DFT results

Q: What does DFT (PBE) give for LiCuO (lithium copper oxide) (I4/mmm, No. 139) (shear strain of +2.25% between the [110] and [001] directions)?
A: The calculated energy band gap is 1.48 eV.

Task: estimate the HSE06@PBE result for demicheleite-(Cl) (bismuth sulfide chloride) (Pnma, No. 62).
Answer: calculated energy band gap 2.42 eV
Measurements on BiSCl (Pnma) find a band gap of 1.9 eV (powder).

Task: estimate the rSCAN result for Ti4C3N (R-3m, No. 166) (+1.5% (0001) biaxial strain, out-of-plane dimension fixed).
Answer: calculated energy band gap 0.00 eV

Q: What does r2SCAN+D3(BJ) give for Al4TeSeS2 (P3m1, No. 156)?
A: The calculated energy band gap is 0.60 eV.

Task: estimate the vdW-DF-cx result for TaNbW2 intermetallic (P2/m, No. 10).
Answer: calculated energy band gap 0.00 eV

Q: What does HSE06@PBE give for Ba6GeN2Te (P-6m2, No. 187) (+0.5% isotropic strain within the (0001) plane) (remark: doubtful: the k-points may have missed a band edge, or a crossing of bands)?
A: The calculated energy band gap is 0.72 eV.

Task: estimate the WC result for rhombohedral lanthanum aluminum oxide (R-3c, No. 167) (2 GPa).
Answer: calculated energy band gap 3.94 eV
In experiments on LaAlO3 (perovskite, R-3c) at ambient pressure, the band gap is 5.6 eV.

Task: estimate the DFT (PBEsol) result for a sheet of AgSbBr4.
Answer: calculated energy band gap 1.30 eV

Q: What does HSE06 hybrid DFT give for ZnSiN2 (zinc silicon nitride) (P3m1, No. 156) (under uniaxial strain of +2% in the [0001] direction)?
A: The calculated energy band gap is 1.77 eV.

Q: What does PW91 give for SnSi (Pmma)?
A: The calculated energy band gap is 0.00 eV.

Q: What does PBEsol+D3(BJ) give for Cd4SSe2Te (Pm) (remark: doubtful: the gap is so narrow that the bands may be crossed or inverted)?
A: The calculated energy band gap is 0.13 eV.

Task: estimate the WC result for B2NAs (R3m) (on the lattice of B2NP).
Answer: calculated energy band gap 0.00 eV

Q: What does r2SCAN+rVV10 give for Th2PtAu3 intermetallic (P-6m2, No. 187)?
A: The calculated energy band gap is 0.00 eV.

Task: estimate the DFT (PBE) result for WMoO6 (tungsten molybdenum oxide) (Amm2, No. 38) (shear strain of +3.38% between the [010] and [001] directions).
Answer: calculated energy band gap 1.31 eV

Q: What does PBE0 give for ScAlN2 (scandium aluminum nitride) (R-3m, No. 166)?
A: The calculated energy band gap is 2.29 eV.

Q: What does HSE06 hybrid DFT give for Nd2MnO4 (Fmmm)?
A: The calculated energy band gap is 0.00 eV.